First-principles data

GaAlB2N4 (P3m1); DFT (LDA); D(E) averaged from about 0.2 eV below to about 0.2 eV above EF 0.166 states/eV per atom
ordered Sr0.5Ca0.5CuO2 (P4/mmm); DFT (PBEsol); D(E) averaged from about 0.2 eV below to about 0.2 eV above EF 0.179 states/eV per atom
VZrS2Te2 (P-6m2); DFT (LDA); D(E) averaged from about 0.2 eV below to about 0.2 eV above EF 0.921 states/eV per atom; largest local spin magnetic moment μ_spin 0.000 Bohr magnetons
ordered Ta0.5Nb0.5As0.5P0.5 (Imm2); DFT (PBE) (remark: doubtful: the average over energy may be far from the value at the Fermi level itself, and can even change the other way); D(E) averaged from about 0.2 eV below to about 0.2 eV above EF 0.170 states/eV per atom
Au4InGa (C2), on the lattice of Au4InSn; DFT (PBE) (remark: doubtful: this method may have relaxed the cell to another structure than the given one); D(E) averaged from about 0.2 eV below to about 0.2 eV above EF 0.375 states/eV per atom
CoCuGe2 (Pmn21); DFT (r2SCAN); D(E) averaged from about 0.2 eV below to about 0.2 eV above EF 0.431 states/eV per atom
Zn4S3Se (R-3m), at 1.5 GPa; WC; D(E) averaged from about 0.2 eV below to about 0.2 eV above EF 0.124 states/eV per atom
FeCoPdNi (Pmmm), +3% uniaxial strain along [010], other dimensions held; DFT (r2SCAN); D(E) averaged from about 0.2 eV below to about 0.2 eV above EF 0.475 states/eV per atom; mean Fermi speed 4.646 10⁵ m/s; electron spin polarization in an energy window around EF -39.24 %; largest local spin magnetic moment μ_spin 3.153 Bohr magnetons
PtPdSn8 (C222); WC; D(E) averaged from about 0.2 eV below to about 0.2 eV above EF 0.347 states/eV per atom
cubic BaVO3; DFT (LDA); D(E) averaged from about 0.2 eV below to about 0.2 eV above EF 0.322 states/eV per atom; electron spin polarization in an energy window around EF 9.38 %; polycrystalline shear modulus in the Voigt-Reuss-Hill approximation 130.4 GPa; E_VRH 323.9 GPa; elastic stiffness constant C11 359.9 GPa; elastic stiffness constant C12 133.8 GPa
bcc scandium; DFT (r2SCAN); D(E) averaged from about 0.2 eV below to about 0.2 eV above EF 2.265 states/eV per atom; mean Fermi speed 2.342 10⁵ m/s; polycrystalline shear modulus in the Voigt-Reuss-Hill approximation 14.39 GPa; E_VRH 39.82 GPa; elastic stiffness constant C11 64.97 GPa; elastic stiffness constant C12 53.49 GPa; vs experiment: Sc (P63/mmc): shear modulus 30.6 GPa (single crystal, Hill average of measured single-crystal constants), Young's modulus 75.2 GPa (298 K)
BC8 elemental tin; DFT (PBE); D(E) averaged from about 0.2 eV below to about 0.2 eV above EF 0.253 states/eV per atom
MnSnN2 (P3m1); DFT (r2SCAN); D(E) averaged from about 0.2 eV below to about 0.2 eV above EF 0.243 states/eV per atom; mean Fermi speed 4.700 10⁵ m/s; electron spin polarization in an energy window around EF 43.89 %; largest local spin magnetic moment μ_spin 2.980 Bohr magnetons
NbC (niobium(IV) carbide) (P63/mmc); DFT (LDA); D(E) averaged from about 0.2 eV below to about 0.2 eV above EF 0.456 states/eV per atom
CuO (copper monoxide) (P63mc); DFT (PBEsol); D(E) averaged from about 0.2 eV below to about 0.2 eV above EF 1.114 states/eV per atom; polycrystalline shear modulus in the Voigt-Reuss-Hill approximation 19.71 GPa; E_VRH 56.66 GPa; elastic stiffness constant C11 156.3 GPa; elastic stiffness constant C12 129.2 GPa; elastic stiffness constant C13 143.7 GPa; vs experiment: CuO (C2/c): shear modulus 47 GPa (polycrystal, measured elastic data extrapolated to full density), Young's modulus 125 GPa (polycrystal, measured elastic data extrapolated to full density)
TiZrPTe2, sheet, +2.4% uniaxial strain in its plane, at right angles to a shortest lattice vector; DFT (PBEsol); D(E) averaged from about 0.2 eV below to about 0.2 eV above EF 0.455 states/eV per atom; elastic strain energy 4.031 meV per atom; 2D uniaxial stress σ (positive in tension) 2.592 N/m
W6IrPt (P4/mmm); BLYP; D(E) averaged from about 0.2 eV below to about 0.2 eV above EF 0.930 states/eV per atom
CoP4 (cobalt tetraphosphide) (Immm); SCAN; D(E) averaged from about 0.2 eV below to about 0.2 eV above EF 0.437 states/eV per atom
L12 TiZn3 (Pm-3m); DFT (LDA); D(E) averaged from about 0.2 eV below to about 0.2 eV above EF 0.774 states/eV per atom; mean Fermi speed 3.620 10⁵ m/s
PbGe2C (P3m1), -1% biaxial strain in the (0001) plane; DFT (LDA); D(E) averaged from about 0.2 eV below to about 0.2 eV above EF 0.455 states/eV per atom; mean Fermi speed 5.585 10⁵ m/s
PtNi3GeSi3 (Pm); DFT (PBE); D(E) averaged from about 0.2 eV below to about 0.2 eV above EF 0.310 states/eV per atom
TiTaC2 (P4/mmm), on the lattice of ZrTaC2; RPBE; D(E) averaged from about 0.2 eV below to about 0.2 eV above EF 0.333 states/eV per atom; mean Fermi speed 6.377 10⁵ m/s
CsCl-type AuLi (Pm-3m); DFT (PBEsol); D(E) averaged from about 0.2 eV below to about 0.2 eV above EF 0.246 states/eV per atom; elastic stiffness constant C11 66.26 GPa; elastic stiffness constant C12 70.97 GPa; elastic stiffness constant C44 46.80 GPa
ZrNbSiGe (Pmm2); DFT (PBEsol); D(E) averaged from about 0.2 eV below to about 0.2 eV above EF 0.495 states/eV per atom